Simulation summary

We ran DFT-r2SCAN on monoclinic UScO4 in C2/c and found that its theoretical direct band gap is 0.67 eV.
We ran r²SCAN+U on monoclinic Mn2O5P in C2/c and found that its theoretical direct band gap is 0.90 eV.
We ran DFT-HSE06 on rhombohedral SmPmN2 in R-3m (remark: 4f levels left out) and found that its theoretical direct band gap is 0.76 eV.
We ran DFT-HSE06 on Sr2BN2I in R-3m and found that its theoretical direct band gap is 4.10 eV.
When tetragonal TiCaO3 is calculated with DFT-HSE06, the theoretical direct band gap is 3.86 eV. In the lab, TiCaO3 (orthorhombic perovskite, Pnma) shows a smallest direct gap of 3.5 eV (Gamma-Gamma, approximate).
When monoclinic AuAgF6 in P21/c is calculated with DFT-HSE06, the theoretical direct band gap is 1.62 eV and the theoretical band gap including spin-orbit coupling is 1.48 eV.
When tetragonal BeLu2B2O7 in P-421m is calculated with DFT-HSE06, the theoretical direct band gap is 7.18 eV, the calculated density is 7.30 g/cc and the decomposition energy ΔEd (compound minus competing phases) is 10 meV atom⁻¹.
We ran DFT-r2SCAN on tetragonal MnZnS2 in P-4m2 and found that its theoretical direct band gap is 2.40 eV.
We ran r²SCAN+D4 on orthorhombic O in Aea2 and found that its theoretical direct band gap is 1.90 eV.
When tetragonal GaKCl4 in I-4 is calculated with DFT-HSE06, the theoretical direct band gap is 6.07 eV.
We ran DFT-HSE06 on MnSe in P-3m1 and found that its theoretical direct band gap is 2.74 eV. When MnSe (F-43m) is measured, the band gap is 3.4 eV (film).
We ran r²SCAN0 on cubic AlCaCsF6 in F-43m and found that its theoretical direct band gap is 10.77 eV, its calculated density is 3.69 g/cc and its decomposition energy ΔEd (compound minus competing phases) is 83 meV atom⁻¹.
When tetragonal SrCsAs in P4/nmm is calculated with DFT-HSE06, the theoretical direct band gap is 1.87 eV.
We ran DFT-r2SCAN on monoclinic ZrSc2Cl4 in P21/m and found that its theoretical direct band gap is 0.48 eV.
When monoclinic VMnCuO5 in C2/c is calculated with DFT-r2SCAN, the theoretical direct band gap is 0.21 eV.
When cubic AgK4I3 in Pm-3m is calculated with DFT-HSE06, the theoretical direct band gap is 3.08 eV.
When triclinic Tl8Rb2S5 in P1 is calculated with DFT-HSE06, the theoretical direct band gap is 1.10 eV.
When monoclinic Ti3Sr2O8 in C2/m is calculated with DFT-HSE06, the theoretical direct band gap is 4.66 eV.
We ran HSEsol on trigonal SrBaLi4Te4 in P-3m1 and found that its theoretical direct band gap is 3.26 eV, its calculated density is 4.35 g/cc and its decomposition energy ΔEd (compound minus competing phases) is 10 meV atom⁻¹.
We ran DFT-HSE06 on monoclinic TlRbBr3 in P21/c and found that its theoretical direct band gap is 2.39 eV.
We ran DFT-HSE06 on monoclinic Ag3PO4 in Cm and found that its theoretical direct band gap is 2.12 eV.
We ran r²SCAN+U on cubic FeTlCs2F6 in Fm-3m and found that its theoretical direct band gap is 2.98 eV.
We ran DFT-HSE06 on BiOI in I4/mmm and found that its theoretical direct band gap is 2.76 eV. As measured, BiOI (P4/nmm) has a smallest direct gap of 1.94 eV (298 K, optical absorption).
When tetragonal ThNI in P4/nmm is calculated with DFT-HSE06, the theoretical direct band gap is 3.76 eV.
We ran r²SCAN0 on monoclinic RbB2F7 in C2 and found that its theoretical direct band gap is 11.75 eV, its calculated density is 2.52 g/cc and its decomposition energy ΔEd (compound minus competing phases) is 10 meV atom⁻¹.
We ran PBE0 on orthorhombic BeRbPO4 in Pna21 and found that its theoretical direct band gap is 7.75 eV, its calculated density is 3.36 g/cc and its decomposition energy ΔEd (compound minus competing phases) is -80 meV atom⁻¹.
We ran DFT-HSE06 on LiBO2 in P2/c and found that its theoretical direct band gap is 7.48 eV. Measurements on LiBO2 (P21/c) find an optical gap of 7.56 eV (vacuum-UV transmission cutoff).
We ran DFT-HSE06 on TlSe-type InTlTe2 and found that its theoretical direct band gap is 1.21 eV, its calculated density is 7.01 g/cc and its decomposition energy ΔEd (compound minus competing phases) is -76 meV atom⁻¹.
We ran DFT-r2SCAN on Ag3Fe5O9 in Cm and found that its theoretical direct band gap is 0.90 eV.
We ran DFT-HSE06 on Ba2ZrSnO6 in P4/mmm and found that its theoretical direct band gap is 4.30 eV. As measured, BaZr0.5Sn0.5O3 (alloy, Pm-3m) has a band gap of 4.2 eV (UV-vis diffuse reflectance at room temperature).
We ran DFT-HSE06 on orthorhombic BrCl in Cmcm and found that its theoretical direct band gap is 2.98 eV.
When cubic NaKRbAs in F-43m is calculated with DFT-HSE06, the theoretical direct band gap is 1.21 eV.